Simulation summary

When SiC (P3m1) at ambient pressure is measured, the volume is 10.34 Å³/atom (diffraction). DFT-PBE predicts that 10H-SiC [P3m1] (at 10 GPa) has a volume of 10.1 Å³ per atom.
PET-OMat-S (machine-learned potential) gives Mn2Ag4GaPb [R-3m] a volume of 18.4 Å³ per atom.
MACE-MPA-0 (machine-learned potential) gives InAuPdSn [P3m1] a volume of 22.0 Å³ per atom.
DFT (LDA) gives Co₇Ge₂Si₂ [P3m1] (+1% biaxial strain in the (10-10) plane) a volume of 11.2 Å³ per atom.
DFT-PBE gives Sn₄PbGe₃ [P3m1] a volume of 32.2 Å³ per atom.
DFT-PBEsol gives TiNiSi₂ [Pmn2₁] a volume of 12.7 Å³ per atom.
MACE-MPA-0 (machine-learned potential) gives Ba6AgIn [P-6m2] a volume of 46.2 Å³ per atom.
DFT-PBE predicts that Ta₄WC₅ [R3̄m] (+1.5% biaxial strain in the (0001) plane) has a volume of 11.3 Å³ per atom.
DFT-PBE predicts that HfTiNi2Si4 [Pm] (+1% uniaxial strain along [100]) has a volume of 14.4 Å³ per atom.
DFT (r2SCAN) gives LaFe2P2 [I4/mmm] a volume of 15.8 Å³ per atom.
PBEsol+D3(BJ) gives Cd₂SeTe [P4̄m2] a volume of 29.7 Å³ per atom.
MACE-MPA-0 (machine-learned potential) predicts that LaTiRu2O6 [R3] has a volume of 12.1 Å³ per atom.